Computed values

1. Be2HBO3F2 (P1): HSE06 volume 8.0 A^3/atom
2. Li2CdSi (P2/m): r²SCAN volume 16.4 A^3/atom
3. dicalcium ferrite (Pnma): r2SCAN+U volume 12.4 A^3/atom [experimental value: volume = 12.40 Å³/atom (diffraction)]
4. Cu2Mn2O5 (C2/m): r²SCAN volume 13.4 A^3/atom
5. thallium indium selenide (I-4m2): HSEsol volume 28.2 A^3/atom [experimental value: TlInSe2 (I4/mcm): volume = 27.90 Å³/atom (diffraction)]
6. K2As3 (Fmmm): r²SCAN volume 32.0 A^3/atom
7. Lu2HfN3Cl (P-6m2): r2SCAN+rVV10 volume 15.8 A^3/atom
8. CsNi2Te2 (I4/mmm): r²SCAN volume 27.1 A^3/atom
9. LiFeAs2O7 (C2): r2SCAN+U volume 11.7 A^3/atom
10. Ce8Re13B12 (R-3m): r²SCAN volume 14.3 A^3/atom
11. Li2YGa (Fm-3m): GGA-PBE volume 18.0 A^3/atom
12. alpha-strontium, spin-unpolarized: r²SCAN volume 56.8 A^3/atom [experimental value: Sr (Fm-3m): volume = 56.32 Å³/atom (diffraction)]
13. Sr3Lu2O2F8 (C2/m): r²SCAN volume 14.5 A^3/atom
14. CaSO4 (I-4): HSE06 volume 24.5 A^3/atom [experimental value: CaSO4 (Cmcm): volume = 12.73 Å³/atom (diffraction)]
15. NaCdSb (Pnma): GGA-PBE volume 27.8 A^3/atom
16. Ac2ZrS5 (Pbam): r²SCAN volume 24.5 A^3/atom
17. Mg3TeS2 (Cc): r2SCAN+rVV10 volume 25.7 A^3/atom
18. GdRu2Si (Cmcm): r²SCAN volume 18.0 A^3/atom
19. Co2WCl7 (Pmc21): r2SCAN+U volume 30.1 A^3/atom
20. UNi4Si (Cmmm), spin-unpolarized: r²SCAN volume 13.0 A^3/atom
21. Cs3NiO4 (I-42m): r2SCAN+U volume 24.0 A^3/atom
22. NpNiB4 (Cmmm): r²SCAN volume 9.7 A^3/atom
23. GdAlGeH (P3m1): r²SCAN volume 16.6 A^3/atom
24. rubidium tetrafluoridobromate(III) (I4/mcm): PBE0 volume 20.4 A^3/atom